rhombohedral Li₄TaCo₃O₈ (#166)
functional: RPBE
largest single-site spin moment (m_max): 2.676 Bohr magnetons

trigonal mercury monoxide (#152)
functional: PBE
theoretical density: 9.723 g/cm^3
mean distance to the closest neighbouring atom: 2.057 Å
a: 3.776 Å
c lattice constant: 8.985 Å
shortest interatomic distance involving Hg: 2.057 Å
measured: density 11.14 g/cm³ (trigonal), a = 3.577, c = 8.681 Å (diffraction)

simple cubic elemental bismuth (#221)
functional: PBEsol
mean atomic volume: 33.5 Å³ per atom
measured: Bi (R-3m): volume 35.38 Å³/atom (diffraction)

niobium(IV) telluride, nanosheet
functional: PBE
remark: without LO-TO splitting
highest optical phonon frequency at Γ: 243 cm^-1

orthorhombic YRe₂SiC (#63)
functional: PBEsol
longest Re–neighbour distance in the first coordination sphere: 1.940 Å

NbMoS2Se2 (P3m1)
functional: GFN1-xTB (tight binding)
mean atomic volume: 17.6 Å³ per atom

monoclinic CrZn₁₃ (#12)
functional: PBEsol
mean bond length between the Cr site and its 12 nearest neighbours: 2.562 Å

cubic manganese diselenide (#205)
functional: LDA
DOS within ~0.4 eV of E_F: 0.827 states/eV per atom
spin polarisation near the Fermi level: -87.73 %
largest single-site spin moment (m_max): 1.107 Bohr magnetons
measured: MnSe2 (pyrite, Pa-3): ordered moment 5 μB (for Mn)